Calculated properties

Calculations on GaP (+1.5% shear strain between [110] and [001]) with PBE+D3(BJ) yield a computed band gap of 1.5 eV. As measured, unstrained GaP (zinc blende, F-43m) has a band gap of 2.26 eV (indirect).
With DFT-LDA, we obtain for orthorhombic Ru2AsSe (space group Pmm2) (on the lattice of Ru2AsS) a mean distance to the nearest neighbour of 2.401 Å and a mean distance from the Se site to its 6 nearest neighbours of 2.543 Å.
Calculations on tetragonal Al2LuLaO6 (space group I-42m) (at 1.5 GPa) with GGA-PBE (remark: without LO-TO splitting) yield a top optical phonon of 744 cm-1.
With GGA-PBE, we obtain for ZrCrMo4N6 (space group P3m1) a net moment of 0.1 μB/atom.
Calculations on cubic ZrPbO3 (space group Pm-3m) (at 5 GPa) with GGA-PBEsol yield a shear modulus (Hill average) of 88.47 GPa, a Young's modulus (Hill average) of 229.9 GPa, an elastic constant C11 of 368.0 GPa, an elastic constant C12 of 102.8 GPa and an elastic constant C44 of 67.11 GPa. Experimentally, ZrPbO3 (cubic perovskite, Pm-3m) at ambient pressure has a C11 of 180 GPa (single crystal, paraelectric phase, just above Tc, slightly clamped, Brillouin light scattering) and a C44 of 71.3 GPa (single crystal, paraelectric phase, about 151 K above the antiferroelectric transition, Brillouin light scattering).
Calculations on YH3 (space group Fm-3m) (-2.4% biaxial strain in the (001) plane) with PET-OMat-S (machine-learned potential) yield an energy relative to the unstrained cell of 1.019 meV/atom and a mean in-plane stress, positive in tension of -1.022 GPa.
Calculations on hexagonal close-packed W with r2SCAN meta-GGA (remark: doubtful) yield a mean Fermi velocity of 5.248 10⁵ m/s.
With PET-OMat-S (machine-learned potential), we obtain for NbAl2 (space group P6222) an energy of formation of -0.2 eV/atom.
Calculations on tetragonal TiHf2C3 (space group I4/mmm) with r2SCAN meta-GGA (remark: without LO-TO splitting) yield a top optical phonon of 708 cm-1.
Calculations on orthorhombic MoTiHf2Si4 (space group Pmmm) (at 6 GPa) with revPBE yield a computed band gap of 0.0 eV.
With GGA-PBE, we obtain for TiVO4 (space group Cmmm) (-2.4% biaxial strain in the (100) plane, other dimensions held) a net moment of 0.2 μB/atom.
Calculations on hexagonal WSSe (space group P-6m2) with GFN1-xTB (tight binding) yield a computed band gap of 0.3 eV. As measured, WSSe (P3m1) has an optical gap of 1.89 eV (film, 1 layer, 4 K, reflectance contrast and photoluminescence).
Calculations on monoclinic TiSiO4 (space group P2) with MACE-MPA-0 (machine-learned potential) (remark: without LO-TO splitting) yield a top optical phonon of 1045 cm-1.
Calculations on FeMn3Zn4 (space group P4/mmm) with r2SCAN meta-GGA yield a net moment of 1.5 μB/atom.
Calculations on 1T-TiSe2 with PBE+D3(BJ) yield a resistivity times mean free path, ρλ (along c) of 52.47 10⁻¹⁶ Ω m².
With GGA-PBEsol, we obtain for monoclinic AlGa3O6 (space group Cm) (-1% biaxial strain in the (001) plane) a computed band gap of 2.7 eV. When Al0.5Ga1.5O3 (alloy, monoclinic beta, C2/m) is measured, the band gap is 5.15 eV (film, XPS energy loss onset).